Simulation summary

1. Ni1 Si3 Y1 (Cmmm), (1 0 0) face, 7.8-Å-thick slab: r2SCAN meta-GGA density of states within about 0.2 eV of the Fermi level 0.419 states/eV per atom
2. C1 Zr3 (P6322): DFT (PBE) calculated band gap 0.00 eV
3. rutile VO2: DFT (PBEsol) magnetic moment 0.33 μB per atom
4. KGdO2 (R-3m), (11-20) surface, 7.0 Å film: r2SCAN meta-GGA (remark: doubtful: it includes the strain energy of another functional's geometry) surface energy 1.12 J/m²
5. In1 Te1 (P63/mmc), two-dimensional structure, 3L: PBE+D3 calculated band gap 0.66 eV; vs experiment: In1 Te1 (P63/mmc): band gap 2.1 eV (film, 1 layer, scanning tunnelling spectroscopy)
6. orthorhombic Bi2Se3 (Pnma), (100) surface, 17.5 Å film: DFT (PBE) surface energy 0.05 J/m²
7. Ge1 S6 Se2 Si1 Sn2, two-dimensional structure: DFT (PBE) mean distance to the nearest neighbour 2.442 Å, height between the outermost atoms 3.134 Å, lattice constant a 7.172 Å, lattice constant b 7.173 Å, mean distance from Se to its 3 nearest neighbours 2.600 Å, mean distance from S to its 3 nearest neighbours 2.506 Å
8. Si2 Sn1 (P3m1), (11-20) face, 4.1 Å slab, dangling bonds saturated with H: PW91 (remark: doubtful: it includes the strain energy of another functional's geometry) surface energy relative to the bulk and H2 molecules 0.146 J/m²
9. Co1 Fe1, (010)-oriented film, ~12 Å thick ({110} of the parent cubic lattice): DFT (PBE) density of states within about 0.2 eV of the Fermi level 0.913 states/eV per atom, spin polarisation near the Fermi level -62.76 %, largest spin moment on one atom 2.815 μB
10. ordered Ge0.5Si0.5O2 (Cmmm), (1 0 0) face, 12.1-Å-thick slab: DFT (PBEsol) ionization energy 8.05 eV
11. H1 Li1 O1 (P4/nmm), two-dimensional structure, 2L: r2SCAN+D4 ionization energy 5.28 eV
12. C3 Ga3 In1 (P-6m2): DFT (PBEsol) volume 14.3 Å³ per atom
13. Al1 As3 Ga1 In1 (Imm2): DFT (PBEsol) hole mass (harmonic mean over directions) 0.085 m_e, shear modulus (Hill average) 35.07 GPa, Young's modulus (Hill average) 89.22 GPa
14. Ge5Si (P21), Mn substituting for Si, 1 in 4: r2SCAN meta-GGA net spin moment of the cell 3.068 μB, largest spin moment on one atom 3.546 μB
15. B1 Ge1 Li1 O4 (I-4), (1 0 0) face, 9.0-Å-thick slab: HSE06 hybrid DFT electron affinity 3.21 eV
16. Al1 Ga3 N8 Sc4 (Cm): PET-MAD-S 1.6+D3(BJ) (machine-learned potential) volume 10.1 Å³ per atom